Calculated properties

At the HSE06+D3(BJ) level, a neutral Hg-site vacancy (VHg) (4-fold site) in Hg₂TeBr₃ (space group P2₁/c) (supercell of 24 atoms) shows a calculated largest eigenvalue gap in the neighborhood of the Fermi level of 2.134 eV and a calculated energy of the lowest unoccupied state relative to the highest occupied state of 2.134 eV. In the lab, undoped Hg2TeBr3 (P21/c) shows a band gap of 2.03 eV (optical absorption edge).
According to HSE06, indium tin oxide (In₂SnO₅) (space group Cmcm) has a calculated largest eigenvalue gap in the neighborhood of the Fermi level of 2.984 eV and a calculated energy of the lowest unoccupied state relative to the highest occupied state of 2.984 eV.
According to r2SCAN+rVV10, Y incorporated on the Ba sublattice (YBa) in barium osmium fluoride (BaOsF₆) (space group R3̄m) (on 1 of 4 sublattice sites) has a calculated largest eigenvalue gap in the neighborhood of the Fermi level of 2.081 eV and a calculated energy of the lowest unoccupied state relative to the highest occupied state of 0.000 eV.
According to HSE06, a neutral Al-site vacancy (VAl) (site 3 of 4) in scandium indium aluminum nitride (Sc₃InAl₄N₈) (space group Pm) (supercell of 48 atoms) has a calculated largest eigenvalue gap in the neighborhood of the Fermi level of 1.689 eV, a calculated energy of the lowest unoccupied state relative to the highest occupied state of 0.595 eV, a total spin magnetic moment of the cell of 3 μ_B and a maximum atom-resolved spin moment of 0.587 μ_B.
According to HSE06, Sb substituting for P (next to 4 Al) in GaAl2P3 (space group P63mc) (1 in 18) has a calculated largest eigenvalue gap in the neighborhood of the Fermi level of 2.035 eV and a calculated energy of the lowest unoccupied state relative to the highest occupied state of 2.035 eV.
According to HSE06, In incorporated on the Ta sublattice (InTa) in wolframite-type scandium orthotantalate (on 1 of 8 sublattice sites) has a calculated largest eigenvalue gap in the neighborhood of the Fermi level of 3.573 eV, a calculated energy of the lowest unoccupied state relative to the highest occupied state of 1.990 eV, a total spin magnetic moment of the cell of 2 μ_B and a maximum atom-resolved spin moment of 0.827 μ_B.
According to HSE06, magnesium cadmium zinc telluride (MgCd₄ZnTe₆) (space group P3m1) has a calculated largest eigenvalue gap in the neighborhood of the Fermi level of 1.718 eV and a calculated energy of the lowest unoccupied state relative to the highest occupied state of 1.718 eV.
According to HISS, Ge incorporated on the Li sublattice (GeLi) (site 2 of 2) in Föppl-structure dilithium peroxide (on 1 of 16 sublattice sites) (remark: doubtful) has a calculated largest eigenvalue gap in the neighborhood of the Fermi level of 2.693 eV. In experiments on undoped LiO (P63/mmc), the optical gap is 3.0 eV (powder, 295 K, UV/Vis diffuse reflectance).